formula & space group & case & method & remark & result & experiment \\
\hline
In3GaN3As & P3m1 & - & GFN1-xTB (tight binding) & - & cell volume per atom 17.9 A^3/atom & - \\
La2WO6 & P212121 & +1% uniaxial strain along [010] & r2SCAN meta-GGA & - & a-axis lattice constant 5.458 Å; cell parameter along the b axis 9.517 Å; c lattice constant 10.35 Å; crystal density 6.891 g cm⁻³; average nearest-neighbor distance ⟨dNN⟩ 2.032 Å; min. La–1NN distance 2.359 Å & - \\
indium niobium oxide (InNbO2) & R-3m & - & GGA-PBEsol & - & crystal density 6.977 g cm⁻³; average nearest-neighbor distance ⟨dNN⟩ 2.328 Å; a-axis lattice constant 2.989 Å; c lattice constant 22.12 Å; average In-site bond length (6 nearest neighbors) 2.989 Å & - \\
forsterite (Mg2SiO4) & Pnma & +1.6% uniaxial strain along [100], other dimensions held & rigid-ion Morse (force field) & - & strain energy 1.415 meV atom⁻¹; applied uniaxial stress (σ > 0 for tension) 2.603 GPa & - \\
SnPbSeTe & P21/m & +2.4% isotropic strain within the (100) plane & GGA-PBEsol & - & cell volume per atom 30.6 A^3/atom & - \\
cadmium beryllium selenide (Cd2BeSe3) & P3m1 & - & DFT-LDA & - & Debye temperature ΘD from the average sound velocity 212.4 K & - \\
Ge2InSbTe5 & Cm & +4.5% isotropic strain within the (100) plane & PW91 & doubtful: the gap is so narrow that the bands may be inverted & direction-averaged hole mass mh (harmonic mean) 0.414 m_0 & - \\
ordered WHfSe0.5Te3.5 & P3m1 & - & GGA-PBEsol & doubtful: it includes the strain energy of another functional's geometry & enthalpy of formation -0.37 eV/atom & - \\
Pt2ZnAg & P4/mmm & - & GGA-PBEsol & - & cell volume per atom 14.9 A^3/atom & - \\
MgGeO2 & P4/nmm & - & rev-vdW-DF2 & - & electron band mass 0.49 m_0 & - \\
LiNbO3-type MnTiO3 & - & at 8 gigapascals & BLYP & - & calculated Eg (direct) 1.089 eV & - \\
ordered Sn0.5Ge0.25Si0.25 & Pm & - & GGA-PBEsol & - & cell volume per atom 27.8 A^3/atom & - \\
ordered Sn0.75Si0.25O2 & R-3 & -1% isotropic strain within the (0001) plane & GGA-PBEsol & - & a-axis lattice constant 6.838 Å; c lattice constant 8.865 Å; crystal density 7.107 g cm⁻³; average nearest-neighbor distance ⟨dNN⟩ 1.892 Å; min. Si–1NN distance 1.823 Å; distance from Si to its farthest first-shell neighbor 1.823 Å & - \\
NbWGeSi3 & Cm & at 8 gigapascals & r2SCAN meta-GGA & - & distance from Nb to its farthest first-shell neighbor 2.686 Å; change in cell volume -3.713 % & - \\
InCrO3 & Pnma & - & PBE+U & - & a-axis lattice constant 5.441 Å; cell parameter along the b axis 7.719 Å; c lattice constant 5.256 Å & a = 5.354, b = 7.548, c = 5.16 Å (1.5 K, neutron powder diffraction, on the paper's own axes) \\
intermetallic PtPdSn8 & C222 & +2% [100] uniaxial strain, lateral dimensions fixed & SCAN & - & near-Fermi-level density of states (DOS, window half-width ≈ 0.2 eV) 0.318 states/eV per atom & - \\
barium tin titanium oxide (Ba3SnTi2O9) & P4/mmm & -1% isotropic strain within the (100) plane & rigid-ion Morse (force field) & - & cell volume per atom 13.1 A^3/atom & - \\
ordered Sc0.5In0.5N & C2/m & shear strain of +2.25% between the [100] and [010] directions & GGA-PBEsol & - & strain energy 1.910 meV atom⁻¹; shear stress 2.281 GPa & - \\
lithium lead oxide (Li8PbO6) & R-3 & -2% isotropic strain within the (11-20) plane & GGA-PBEsol & - & strain energy 4.463 meV atom⁻¹; avg. in-plane stress (+ = tension) -3.507 GPa & - \\
Ba2SnPbO6 & Fm-3m & -1% biaxial strain in the (001) plane & PET-MAD-S 1.6+D3(BJ) (machine-learned potential) & without LO-TO splitting & top zone-centre optical mode 748 1/cm & - \\
ordered Hf2Al0.5Ga0.5 & P4/mcc & - & GGA-PBEsol & - & near-Fermi-level density of states (DOS, window half-width ≈ 0.4 eV) 0.950 states/eV per atom; energy difference ΔE with respect to the I422 ordered configuration 4.344 meV atom⁻¹ & - \\
barium silicide (Ba2Si) & Fm-3m & - & GGA-PBE & - & bulk modulus 22 GPa & - \\
tetragonal BiOCl & P4/nmm & - & r2SCAN+rVV10 & - & direction-averaged hole mass mh (harmonic mean) 1.035 m_0 & - \\
RuNiGeSi & P21/m & - & GGA-PBEsol & - & near-Fermi-level density of states (DOS, window half-width ≈ 0.2 eV) 0.346 states/eV per atom & - \\